{"formula": "Be(NH₂)₂", "sg": "I4̄2d", "xc": "optB86b-vdW", "volume [Å³/atom]": 7.1}
{"formula": "lithium palladium hydride (Li₂PdH₃)", "sg": "Immm", "xc": "r²SCAN with the coupling to phonons", "Sommerfeld coefficient γ in r2SCAN [mJ/(mol K²)]": 3.03}
{"formula": "K2NiSe2", "sg": "Immm", "xc": "hybrid DFT (HSE06)", "calculated least direct gap [eV]": 2.67}
{"formula": "Ga₃SbSe₂Br₂", "sg": "Imm2", "xc": "HSE06+D3", "formation energy [eV/atom]": -0.62}
{"formula": "iron chromium selenide (FeCr₂Se₄)", "sg": "C2/m", "lab value": "ordered moment 3.4 μB (monoclinic, for Fe, neutron diffraction)", "xc": "DFT (r2SCAN)", "remark": "the magnetic order is undecided", "largest atomic moment [μB]": 3.40, "magnetisation [T]": 0.00, "lead of parallel spins over the best other order [meV per magnetic atom]": -25}
{"formula": "thallium indium sulfide (TlIn₅S₈)", "sg": "C2/m", "xc": "r²SCAN, of the electrons alone, at long wavelengths", "birefringence": 0.037, "refractive index": 2.662}
{"formula": "potassium tin hydride (KSnH₃)", "sg": "Cm", "xc": "DFT (r2SCAN)", "electronic permittivity by r2SCAN": 3.53}
{"formula": "strontium lanthanum osmium nitride (SrLaOs₂N₄)", "sg": "P4/mmm", "xc": "phonons alone in r²SCAN, at 300 K", "mean free path of electrons at 300 K in r2SCAN [nm]": 15.5}
{"formula": "Sr-Ca-Hg compound SrCaHg", "sg": "Pnma", "xc": "hybrid DFT (HSE06)", "formation energy [eV/atom]": -0.41}
{"formula": "chalcopyrite copper indium diselenide", "sg": "I4̄2d", "lab value": "volume 24.24 Å³/atom (diffraction)", "xc": "r²SCAN+rVV10", "volume [Å³/atom]": 24.2}
{"formula": "LuGeF7", "sg": "P21/c", "xc": "DFT (r2SCAN)", "remark": "without LO-TO splitting", "highest zone-center phonon [cm-1]": 692}
{"formula": "lithium calcium zirconium selenide (Li₂CaZrSe₄)", "sg": "C2", "xc": "DFT (r2SCAN)", "electronic permittivity by r2SCAN": 6.72}
{"formula": "beryllium metaphosphate (BeP₂O₆)", "sg": "Aea2", "xc": "r²SCAN+rVV10", "formation energy [eV/atom]": -2.50}
{"formula": "Sm2SiO4Te", "sg": "Pbcm", "xc": "DFT (r2SCAN)", "remark": "4f moments left out", "magnetic moment [μB/atom]": 0.00}
{"formula": "yttrium cadmium hydride (Y₂CdH₂)", "sg": "I4/mmm", "xc": "DFT-PBEsol", "density [g/cm³]": 5.80, "states at Fermi level [per eV per atom]": 0.36}
{"formula": "LiTh₃AsO₅", "sg": "R3̄m", "xc": "DFT (r2SCAN)", "formation energy [eV/atom]": -2.74}